Computed values

[revPBE] D022 TaPd3: formation energy = -0.47 eV/atom [observed: formation enthalpy = -144.4 kJ/mol (direct synthesis calorimetry at 1473 K)]
[vdW-DF-cx] Cr2AlC MAX phase (P63/mmc, #194): elastic constant C33 = 366 GPa, elastic constant C44 = 140 GPa, elastic constant C66 = 146 GPa